First-principles data

LDA run on BiSbSTe2 (Pm) finished: average volume per atom = 29.9 Å^3/atom
PET-OMat-S (machine-learned potential) run on K2MoCl6 (Fm-3m) finished: average volume per atom = 28.2 Å^3/atom; vs lab value: volume = 26.55 Å³/atom (diffraction)
AM05 run on rock-salt BaTe (Fm-3m), (110) surface, 19.7 Å film finished: ionization potential = 3.88 eV; vs lab value: BaTe (cubic, Fm-3m): ionisation energy = 4.8 eV (298 K, photoelectric threshold)
GGA-PBE run on (11-20) omega-phase titanium surface, 11.3 Å film (remark: doubtful: it includes the strain energy of another functional's geometry) finished: surface energy γ = 2.06 J/m²; vs lab value: Ti (phase not stated): mean surface energy = 1.69 J/m² (at the melting point)